Calculated properties

| crystal | space group | case | functional | volume [Å³/atom] | measured |
|---|---|---|---|---|---|
| antifluorite Ca₂Sn | - | - | PET-OMat-S (machine-learned potential) | 36.1 | - |
| TlScF6 | R-3 | - | WC | 16.3 | - |
| HfMoGa | Imma | - | DFT (PBEsol) | 16.9 | - |
| CuInNiTi | #216 | - | AM05 | 14.1 | - |
| In5Ga2Sb3As4 | R3m | - | hybrid DFT (HSE06) | 29.6 | - |
| Mg3ZnO4 | Pmmm | -1.2% biaxial strain in the (001) plane | PET-OMAD-S (machine-learned potential) | 9.3 | - |
| CuHfMgZn | #216 | - | SevenNet-l3i5 (machine-learned potential) | 16.7 | - |
| AgLiSc₂Te₄ | #82 | - | PET-OMAD-S (machine-learned potential) | 32.6 | - |
| La₃PSe₂ | #12 | - | HSEsol | 27.2 | - |
| c-BN | - | -1.2% uniaxial strain along [001] | PET-MAD-S 1.6 (machine-learned potential) | 5.8 | unstrained BN (F-43m): volume = 5.91 Å³/atom (diffraction) |
| Au₄KRbTe₄Tl₂ | #12 | - | DFT (PBEsol) | 30.2 | - |
| NOZr₃ | #148 | - | SOGGA | 14.0 | - |